Computed values

| crystal | symmetry | system | experiment | functional | remark | result |
|---|---|---|---|---|---|---|
| GePbC2 | P3m1 | - | - | rev-vdW-DF2 | without LO-TO splitting | highest optical phonon frequency at Γ 602 1/cm |
| bismuth telluride chloride | - | ultrathin sheet | - | DFT (PBE) | doubtful | VBM depth below vacuum 5.83 eV |
| bcc elemental silver | - | - | - | DFT-LDA | doubtful | total energy relative to the hexagonal close-packed (A3) phase 27.25 meV atom⁻¹ |
| GeBiSbSe4 | - | sheet, -1.2% biaxial strain in its plane | - | DFT (PBEsol) | - | average distance from each atom to its closest neighbor 2.770 Å; thickness d from the bottommost to the topmost atom 10.50 Å; minimum distance from Bi to its nearest neighbors 2.842 Å; distance from bismuth to the furthest atom in its first coordination sphere 3.033 Å |
| tetragonal Ba3HfTi2O9 | P4mm | biaxial ε∥ = -3.6%, (001) plane | - | SevenNet-l3i5+D3(BJ) (machine-learned potential) | doubtful | strain energy 30.71 meV atom⁻¹; ⟨σ∥⟩ (tension positive) -8.901 GPa |
| karrooite (MgTi2O5) | Cmcm | - | volume 11.37 Å³/atom (diffraction) | DFT (PBEsol) | - | average volume per atom 11.3 A^3/atom |
| trigonal ScGe2SbTe5 | P3m1 | - | - | r2SCAN+rVV10 | - | electron band mass 0.40 m_e |
| trigonal BaGaGeH | P3m1 | biaxial ε∥ = +1.5%, (11-20) plane | - | r2SCAN meta-GGA | - | wavenumber of the lowest-lying optical phonon at the Brillouin zone centre (negative if imaginary) 95.04 1/cm |
| HSnPO3 | - | ultrathin sheet, uniaxially strained in-plane by +2.25%, normal to a shortest lattice vector, remaining dimensions unchanged | - | DFT (PBEsol) | - | electron band mass 2.25 m_e |
| molybdenum(IV) telluride | - | ultrathin sheet | - | DFT (PBEsol) | - | theoretical min. direct gap 1.206 eV |
| rhombohedral PbCdSeTe | R3m | - | - | revTPSS | doubtful: the gap is so narrow that the bands may be inverted | hole conductivity effective mass (directional harmonic mean) 0.446 m_e |
| orthorhombic WMoS3O | Imm2 | - | - | r2SCAN meta-GGA | doubtful: the cells may differ in a second way, such as a distortion that only some of them made, so their differences needn't come from the stated change | near-Fermi-level density of states (DOS, window half-width ≈ 0.4 eV) 0.508 states/eV per atom; relative energy vs. Amm2 ordering 32.44 meV atom⁻¹ |
| CaCu5-type LaCu5 | P6/mmm | - | - | revTPSS | - | near-Fermi-level density of states (DOS, window half-width ≈ 0.2 eV) 0.676 states/eV per atom |
| tetragonal Au4TiS4 | I-42m | - | - | DFT (PBE) | - | average volume per atom 22.2 A^3/atom |
| orthorhombic MnFe2Pd4Pt5 | Pmm2 | uniaxial [010] strain of +1% | - | DFT (PBE) | - | net magnetic moment μ 1.09 μ_B/atom |
| trigonal CdMg3S2Se2 | P3m1 | - | - | DFT (PBEsol) | - | hole conductivity effective mass (directional harmonic mean) 0.545 m_e |
| rhombohedral CdMn3Te4 | R3m | biaxial ε∥ = +0.8%, (0001) plane | - | DFT (PBE) | - | maximum atom-resolved spin moment 4.368 Bohr magnetons; strain energy 0.813 meV atom⁻¹; ⟨σ∥⟩ (tension positive) 0.506 GPa |
| calcite-type ferric borate | - | - | ordered moment 4.7 μB (for Fe, 77 K) | BLYP | - | maximum atom-resolved spin moment 3.847 Bohr magnetons |
| orthorhombic hafnium zirconate | Pmmn | - | - | MACE-MPA-0 (machine-learned potential) | - | formation enthalpy -3.59 eV atom⁻¹ |
| hexagonal EuAg5 | P6/mmm | biaxial ε∥ = +1%, (0001) plane | - | DFT (PBE) | - | maximum atom-resolved spin moment 6.613 Bohr magnetons; strain energy 1.187 meV atom⁻¹; ⟨σ∥⟩ (tension positive) 0.931 GPa |
| Sc4AlBN6 | P3m1 | - | - | DFT (PBEsol) | - | hole conductivity effective mass (directional harmonic mean) 4.811 m_e |
| B20 nickel monosilicide | P2_13 | - | bulk modulus 161 GPa (powder, diamond anvil cell XRD at room temperature) | r2SCAN meta-GGA | - | bulk modulus B0 202 GPa |
| WSSe | P-3m1 | - | - | DFT-LDA | - | electron band mass 0.49 m_e |
| trigonal RuCoNiSi6 | P3m1 | +6.75% shear, axes [0001] and [1-100] | - | DFT (PBEsol) | - | theoretical E_gap 0.00 eV |
| GeZr2O6 | C2 | - | - | DFT (PBE) | - | bulk modulus B0 7 GPa |
| monoclinic InAg7O4 | C2/m | biaxial ε∥ = +2.25%, (001) plane | - | PET-OMAD-S (machine-learned potential) | - | average volume per atom 17.4 A^3/atom |
| tetragonal PbTiO3 | P4mm | +2.4% biaxial strain in the (001) plane | - | DFT-LDA | - | strain energy 12.39 meV atom⁻¹; ⟨σ∥⟩ (tension positive) 7.014 GPa |
| trigonal V3Co2NiSi3 | P3m1 | +1.6% uniaxial deformation along [1-100], cell otherwise fixed | - | r2SCAN meta-GGA | doubtful: the cells may differ in a second way, such as a distortion that only some of them made, so their differences needn't come from the stated change | near-Fermi-level density of states (DOS, window half-width ≈ 0.2 eV) 0.228 states/eV per atom; spin polarization near the Fermi level 84.88 %; maximum atom-resolved spin moment 0.830 Bohr magnetons; strain energy 1.875 meV atom⁻¹; applied uniaxial stress (σ > 0 for tension) 4.346 GPa |
| orthorhombic Mg5ZnO6 | Cmmm | under 2.5 GPa pressure | - | optB88-vdW | - | average volume per atom 9.6 A^3/atom |
| trigonal Ba2SiNbS6 | P-3m1 | - | - | DFT (PBEsol) | - | density 4.466 g/cm3; average distance from each atom to its closest neighbor 2.531 Å; unit-cell parameter a 6.685 Å; c-axis lattice parameter 5.649 Å; mean distance between the niobium site and the 6 closest atoms 2.456 Å |
| hexagonal GST147 | - | biaxial ε∥ = +3%, (0001) plane | - | rSCAN | doubtful: the gap is so narrow that the bands may be crossed or inverted | theoretical min. direct gap 0.141 eV |
| rhombohedral zinc metasilicate | R32 | uniaxial [11-20] strain of +1.5% | - | DFT (PBEsol) | - | theoretical min. direct gap 3.498 eV |